Computed values

| formula | symmetry | system | theory | remark | result | expt. |
|---|---|---|---|---|---|---|
| Zn2PH | P-6m2 | at 4 GPa | r2SCAN | doubtful: the average over energy may be far from the value at the Fermi level itself, and can even change the other way | density of states within about 0.2 eV of the Fermi level 0.032 states/eV per atom | - |
| LiBiSe₃ | R3̄c, no. 167 | - | PBEsol | - | density of states within about 0.2 eV of the Fermi level 0.521 states/eV per atom | - |
| copper indium oxide | P4mm, no. 99 | at a pressure of 8 GPa | LAK | - | density of states within about 0.2 eV of the Fermi level 0.261 states/eV per atom; mean Fermi velocity 6.239 10⁵ m/s | - |
| Sr2SnPbO6 | P4/mmm | - | optB88-vdW | doubtful | density of states within about 0.2 eV of the Fermi level 0.046 states/eV per atom | - |
| TiWCN | R3m, no. 160 | at a pressure of 12 GPa | PBE | - | density of states within about 0.2 eV of the Fermi level 0.328 states/eV per atom; mean Fermi velocity 6.365 10⁵ m/s | - |
| indium arsenide | P4/mmm, no. 123 | - | vdW-DF-C09 | doubtful | density of states within about 0.2 eV of the Fermi level 0.446 states/eV per atom; mean Fermi velocity 11.88 10⁵ m/s | - |
| Pt5SbPb | P4/mmm | - | PBE | - | density of states within about 0.2 eV of the Fermi level 0.682 states/eV per atom | - |
| FeNiBP | Pm, no. 6 | at a pressure of 6 GPa | PBE | - | density of states within about 0.2 eV of the Fermi level 0.642 states/eV per atom | - |
| fluorite-type nickel disilicide | - | - | PBEsol | - | density of states within about 0.2 eV of the Fermi level 0.294 states/eV per atom; mean Fermi velocity 6.676 10⁵ m/s | - |
| ZrReSe4 | P-6m2 | - | PBE | - | density of states within about 0.2 eV of the Fermi level 0.605 states/eV per atom | - |
| CaIn₂Si₂ | P4mm, no. 99 | (001) in-plane biaxial strain of +2%, no out-of-plane cell relaxation | rSCAN | - | density of states within about 0.2 eV of the Fermi level 0.183 states/eV per atom | - |
| Al | Fm-3m | - | PBE+D3(BJ) | - | density of states within about 0.2 eV of the Fermi level 0.392 states/eV per atom; shear modulus (Hill average) 35.48 GPa; Young's modulus (Hill average) 93.76 GPa; Poisson's ratio (Hill average) 0.321; longitudinal speed of sound in a polycrystal 6.890 km/s; transverse speed of sound in a polycrystal 3.534 km/s | shear modulus 26.1 GPa (fcc, polycrystal), Young's modulus 70 GPa (thin rod), Poisson's ratio 0.34, longitudinal speed of sound 6.35 km/s (commercial-purity 2S-O), transverse speed of sound 3.04 km/s (polycrystal, 295 K) |
| MgRh₂Al | Fm3̄m, no. 225 | - | PBEsol | - | density of states within about 0.2 eV of the Fermi level 0.278 states/eV per atom; mean Fermi velocity 8.332 10⁵ m/s | - |
| rocksalt tantalum carbide | Fm3̄m, no. 225 | - | r2SCAN | - | density of states within about 0.2 eV of the Fermi level 0.302 states/eV per atom; mean Fermi velocity 10.00 10⁵ m/s | - |
| Pb₂ZrNbO₆ | R3m, no. 160 | - | PBEsol | - | density of states within about 0.2 eV of the Fermi level 0.391 states/eV per atom | - |
| PtNi₃Si₄ | R3, no. 146 | uniaxially strained by +2.4% along [0001] | LDA | - | density of states within about 0.2 eV of the Fermi level 0.384 states/eV per atom | - |